At the r²SCAN+rVV10 level, Ti4PbC2Se (P-6m2) shows a computed band gap of 0.00 eV.

At the HSEsol level, MoIrNi (P21/m) shows a computed band gap of 0.00 eV.

At the rMS-RPBEl level, Ag2Al (Cmmm) (+1% uniaxial strain along [010]) shows a computed band gap of 0.00 eV.

According to SOGGA, L21 NbCo2Al has a density of states within about 0.2 eV of the Fermi level of 0.362 states/eV per atom, a mean Fermi velocity of 3.030 10⁵ m/s, a spin polarisation near the Fermi level of 46.83 % and a largest spin moment on one atom of 0.999 μB. Experiment gives it an ordered moment of 0.67 μB (for Co).

According to SCAN, Pb3HgTe4 (P1) has a mean electron mass of 0.23 electron masses.

According to r2SCAN, tetragonal Ba4CuO5 (I4/m) (remark: doubtful) has a mean electron mass of 2.17 electron masses.

At the PBEsol level, monoclinic Ba2Hf2ZrO8 (C2/m) (remark: doubtful) shows a hole mass (harmonic mean over directions) of 2.868 m_e.

At the vdW-DF level, cubic NbRuFeIn (F-43m) (under biaxial strain of +3% in the (001) plane) shows a volume of 16.6 Å³ per atom.

At the GW (G₀W₀@HSE06) level, tetragonal AgCdPS4 (I-4) (lattice fixed to that of NaCdPS4) shows a computed band gap of 3.24 eV.

According to HSE06, rhombohedral LuBiC3N6 (R3) (under biaxial strain of +2% in the (0001) plane) has a volume of 16.9 Å³ per atom.

At the PBEsol level, tetragonal BeCd4Te5 (I-4) shows a volume of 31.3 Å³ per atom.

According to r²SCAN+SOC, trigonal Zr3Pt2NiGe3 (P3m1) has a computed smallest direct gap of 1.406 eV.

According to LDA, orthorhombic Ag5Pt4Ni (Pmmm) has a transverse speed of sound in a polycrystal of 1.537 km/s and an elastic Debye temperature of 211.0 K.

According to AM05, rhombohedral LuCuO2 (R-3m) (remark: doubtful) has a hole mass (harmonic mean over directions) of 1.049 m_e.

According to LDA (VWN), orthorhombic CoNi2 (Cmcm) has a net moment of 0.97 μB per atom.

According to SevenNet-l3i5 (machine-learned potential), rhombohedral Cd2Zn3S3Se2 (R3m) (uniaxial strain ε = +1.6% along [0001]) has a volume of 24.1 Å³ per atom.

According to r2SCAN, MnNiSn (F-43m) has a volume of 17.1 Å³ per atom.

At the rMS-RPBEl level, Ce2MoO6 (I-42m) shows an energy of formation of -2.67 eV per atom.

According to PBEsol, C40 chromium disilicide (P6_222) has a volume of 11.6 Å³ per atom. Measurements on it find a volume of 12.02 Å³/atom (diffraction).

At the GW (G₀W₀@r²SCAN) level, monoclinic PNO2F6 (C2/m) shows a computed smallest direct gap of 9.736 eV.

According to evGW0@PBEsol, C10H10Cl2CdN6O2 (P-1) has a computed smallest direct gap of 5.483 eV.

According to r2SCAN, SnC2N4 (Pn-3m) has a volume of 27.7 Å³ per atom.

According to HSE06, tetragonal Ba2MgWO6 (barium magnesium tungstate) (I4/mmm) has a computed band gap of 4.28 eV.

According to PBEsol, trigonal Ba6Mo3O14 (P3) has a computed band gap of 0.00 eV.